Computed values

Compound & Symmetry & Case & Method & Remark & Result & measured \\
\hline
AgTe3 & Im-3m, no. 229 & - & MACE-MPA-0 (machine-learned potential) & - & V/N 29.0 A^3/atom & AgTe3 (R3m): volume 28.44 Å³/atom (diffraction) \\
MnCoPtNi5 & Pmmm, no. 47 & -0.5% (001) biaxial strain & PET-OMat-S (machine-learned potential) & - & strain energy 0.652 meV per atom; avg. in-plane stress (+ = tension) -1.773 GPa & - \\
ordered Ba0.5Sr0.5TiO3 & P4mm, no. 99 & +1.5% (001) biaxial strain & PBEsol & doubtful & harmonic mean of the directional hole effective masses 1.183 mₑ & - \\
ZrTa2WC4 & Cmmm, no. 65 & +2% (010) biaxial strain & PBEsol & - & density of electronic states g(E) within roughly 0.2 eV on either side of the Fermi level 0.324 states/eV per atom & - \\
ordered PbS0.4Se0.4Te0.2 & I4mm, no. 107 & I4mm site ordering, fraction of unlike pairs = 60% & PBEsol & - & V/N 28.6 A^3/atom & - \\
RbLiMnO2 & C2/m, no. 12 & - & PBE+U & - & lattice parameter along the a axis 11.27 Å; b lattice parameter 3.500 Å; cell length c 8.685 Å; ∠(a, c) of the conventional cell 118.2 deg & - \\
zinc-blende SiGe & F-43m & +1.6% biaxial strain in the (001) plane & optB88-vdW & - & strain energy 4.849 meV per atom; avg. in-plane stress (+ = tension) 2.136 GPa & - \\
LuAP & R32, no. 155 & - & LDA & - & me* 0.43 mₑ & - \\
Ge11Si & P3m1, no. 156 & - & GFN1-xTB (tight binding) & doubtful: the gap is so narrow that the bands may be crossed or inverted & calculated energy band gap 0.02 eV & - \\
Ge2VSbTe5 & P3m1, no. 156 & +1.6% biaxial strain in (0001), no Poisson relaxation & LDA & - & density of electronic states g(E) within roughly 0.2 eV on either side of the Fermi level 0.453 states/eV per atom; spin polarization near EF 91.69 %; largest local magnetic moment (spin contribution) 1.986 Bohr magnetons & - \\
Ti2Pt2GeSi & P-4m2 & +0.75% biaxial strain in the (001) plane & PET-OMat-S (machine-learned potential) & - & strain energy 1.151 meV per atom; avg. in-plane stress (+ = tension) 1.413 GPa & - \\
cubic CsHgCl3 & Pm-3m & -1.5% uniaxial strain along [110] & PBE & without LO-TO splitting & highest Γ-point phonon frequency 199 cm-1 & - \\